formula  symmetry  case  functional  remark  result  observed
Nb2MoZn  P4/mmm  uniaxial [110] strain of -1.5%  BEEF-vdW  doubtful  average Fermi velocity 3.994 10⁵ m/s  -
YO2  Immm  -  DFT (r2SCAN)  -  D_calc 4.957 g cm⁻³; mean nearest-neighbor separation 1.977 Å; unit cell dimension a 3.444 Å; lattice parameter b 4.257 Å; lattice parameter c 11.05 Å; mean distance d_avg of the 8 nearest atoms from the Y site 2.380 Å  -
Mo5W3  P4/mmm  -  HSE12  -  density of electronic states g(E) within roughly 0.2 eV on either side of the Fermi level 0.356 states/eV per atom  -
BaMg2SeS2  Immm  uniaxial [001] strain of -3%  DFT (PBEsol)  -  lowest zone-center optical phonon frequency (negative if imaginary) 46.35 cm⁻¹; average high-frequency dielectric constant 5.551; static refractive index n(0) averaged over directions 2.356  -
MgZn5O6  P-3m1  pressure: 3 GPa  HSEsol  -  calculated min. direct gap 3.204 eV  -
ZrNi6Al  P4/mmm  +3% equibiaxial strain in (110)  MACE-MPA-0 (machine-learned potential)  -  cell volume per atom 12.8 Å³ per atom  -
BaCa5HfO8  Immm  -  DFT (PBEsol)  -  static dielectric constant 19.6  -
boron monoselenide (BSe)  R-3m  at the lattice parameters of BS  rev-vdW-DF2  -  calculated min. direct gap 3.389 eV  -
CaSbNO2  Ima2  -  mBJ  -  direction-averaged hole mass m_h (harmonic mean) 1.849 m0  -
cubic potassium tantalate  -  -  hybrid DFT (HSE06)  -  cell volume per atom 12.7 Å³ per atom  volume 12.69 Å³/atom (298 K, diffraction)
Ti2Rh4SiGe  Cmmm  +0.75% equibiaxial strain in (001)  DFT (PBEsol)  without LO-TO splitting  highest phonon wavenumber at q = 0 (without LO–TO splitting) 360 cm⁻¹  -
hcp calcium  -  -  DFT-LDA  doubtful  density of electronic states g(E) within roughly 0.2 eV on either side of the Fermi level 1.269 states/eV per atom  -